According to HSE06, Ga2Te5 (I4/m) has a calculated electronic band gap of 1.63 eV. Experiment gives Ga2Te5 (I4/m) a smallest direct gap of 1.36 eV (film, optical absorption corrected for scattering).

According to r2SCAN, LiAuY (Cm, #8) has an average volume per atom of 20.6 Å³ per atom.

At the PBEsol level, PdRuSi (F-43m, #216) (remark: without LO-TO splitting) shows a maximum zone-center phonon frequency (no LO-TO splitting) of 370 1/cm.

At the DD-RSH-CAM level, Al2GaN3 (P4/nmm, #129) (biaxially strained by +2.4% in the (110) plane) shows a calculated smallest valence-to-conduction band gap at the same k-point of 4.149 eV. Experiment gives Al2GaN3 (alloy, P63mc) a band gap of 4.87 eV (film, optical transmittance and reflectance).

According to r2SCANh, AgCuB2S4 (I-4, #82) has a calculated smallest valence-to-conduction band gap at the same k-point of 2.919 eV.

At the HSE06 level, TiSiC2 (R3m, #160) shows a calculated smallest valence-to-conduction band gap at the same k-point of 2.198 eV.

According to HSE12s, Ag3PdTi4 (P4/mmm, #123) (in the Sc4PdAg3 lattice) has a DOS within ~0.2 eV of E_F of 0.483 states/eV per atom, a spin polarisation in the vicinity of the Fermi level of -9.08 % and a largest single-site spin moment (m_max) of 1.437 μB.

At the HSE06 level, ordered In0.25Al0.5Ga0.25As0.5Sb0.5 (Pm, #6) (biaxially strained by -0.75% in the (010) plane) shows a calculated smallest valence-to-conduction band gap at the same k-point of 0.763 eV, a strain energy of 1.223 meV per atom and an average in-plane normal stress (+ tensile, − compressive) of -0.959 GPa.

At the RPA@PBEsol level, Al3Pt2 (I4/mmm, #139) (remark: doubtful: it includes the strain energy of another functional's geometry) shows a heat of formation of -0.84 eV per atom. Experimentally, Al3Pt2 (P-3m1) has a formation enthalpy of -475 kJ/mol (quoted from the de Boer and Pretorius compilations).

At the rev-vdW-DF2 level, bismuth sulfobromide (P3m1, #156) shows a calculated electronic band gap of 1.57 eV. In experiments on BiSBr (Pnma), the optical gap is 1.96 eV (optical absorption).

According to vdW-DF3-opt2, wurtzite cadmium oxide (biaxially strained by +4.5% in the (10-10) plane) has a softest optical mode frequency at q = 0 (negative if unstable) of 48.43 1/cm.

According to r2SCAN, ordered In0.5Al0.5P0.5Sb0.5 (R3m, #160) (remark: without LO-TO splitting) has a maximum zone-center phonon frequency (no LO-TO splitting) of 426 1/cm.

At the HSE06 level, Bi2Au3La3SbH3 (R3, #146) shows an average volume per atom of 21.6 Å³ per atom.

According to LDA, thortveitite (Sc2Si2O7) (C2/m) (remark: doubtful: it includes the strain energy of another functional's geometry) has a heat of formation of -3.56 eV per atom.

At the r2SCAN+rVV10 level, GeBi2Te4 (R-3m, #166) (uniaxial [1-100] strain of -2.4%) shows a c-axis lattice parameter of 42.38 Å, a density of 7.373 g/cc, a mean distance to the closest neighbouring atom of 3.005 Å, a shortest Te–neighbor distance in the first coordination shell of 2.971 Å, a maximum first-shell bond length around tellurium of 3.256 Å and a mean transverse normal strain of 0.768 %. In the lab, unstrained GeBi2Te4 (hexagonal, R-3m) shows a = 4.324, c = 41.38 Å. In the lab, unstrained GeBi2Te4 (trigonal, R-3m) shows a density of 7.512 g/cm³ (calculated from X-ray cell).

According to rVV10, 1T-VS2 (P-3m1) (+2.4% uniaxial strain along [11-20]) has a net magnetic moment μ of 0.23 μB per atom.

According to r2SCAN, Rh3Al5 (Fmm2) has a density of 6.466 g/cc, a mean distance to the closest neighbouring atom of 2.501 Å, a cell length a of 5.799 Å, a b-axis length of 7.155 Å, a c-axis lattice parameter of 10.98 Å and a mean distance d_avg of the 12 nearest atoms from the Rh site of 2.731 Å.

According to r2SCAN, GaAgTeS (I212121, #24) has an electron effective mass m* of 0.13 m0.

According to r2SCAN+D3(BJ), AgBa2LiAs2 (P-6m2, #187) has a calculated smallest valence-to-conduction band gap at the same k-point of 0.755 eV.

According to LDA, Zn2BePbS4 (P3m1, #156) has a calculated electronic band gap of 0.46 eV.

At the rVV10 level, InTlCl4Br2 (P1, #1) shows a heat of formation of -1.01 eV per atom.

At the HSE06 level, Mn2SrSb2 (P-3m1, #164) (biaxially strained by +2% in the (0001) plane) (remark: not the ground state; doubtful: it relaxed to a cell whose proportions differ from the given one's by over 8%; without LO-TO splitting) shows a maximum zone-center phonon frequency (no LO-TO splitting) of 175 1/cm.

At the r2SCAN level, CsKRb2Mg4Sb4 (I4mm) shows a density of 3.729 g/cc, a mean distance to the closest neighbouring atom of 3.190 Å, a cell length a of 6.908 Å, a c-axis lattice parameter of 17.31 Å, an average bond length from Cs to its 18 closest atoms of 4.244 Å and an average bond length from K to its 18 closest atoms of 4.197 Å.

According to SCAN+rVV10, CuNiLa2 (Amm2, #38) has a heat of formation of -0.24 eV per atom.

According to r2SCAN, Ga3V2 (C2/m, #12) has a DOS within ~0.2 eV of E_F of 0.374 states/eV per atom.

At the PET-OMat-S (machine-learned potential) level, SnZnLiNaSe4 (Pc, #7) shows a softest optical mode frequency at q = 0 (negative if unstable) of 37.64 1/cm.

According to r2SCAN, AuSrBaAs (F-43m, #216) (remark: without LO-TO splitting) has a maximum zone-center phonon frequency (no LO-TO splitting) of 109 1/cm.

At the vdW-DF-cx level, RuVSi (P63/mmc, #194) shows a DOS within ~0.2 eV of E_F of 0.705 states/eV per atom.

At the HSE06 level, Hf2CSe (R-3m, #166) (remark: doubtful: it includes the strain energy of another functional's geometry) shows a heat of formation of -1.22 eV per atom.

At the PBEsol+DMFT level, AlPdTe4 (P-1, #2) shows a largest long-lived d-shell local moment in the paramagnetic state of 0.024 μB, a largest equal-time local magnetic moment of any d shell of 0.810 μB and a quasiparticle mass renormalization of 1.006.

According to PET-OMat-S (machine-learned potential), cesium hydrosulfide (I4/m, #87) has an average volume per atom of 27.5 Å³ per atom.

According to PBEsol, Cu2LaBaGe2 (P-3m1, #164) has a bulk modulus of 66 GPa.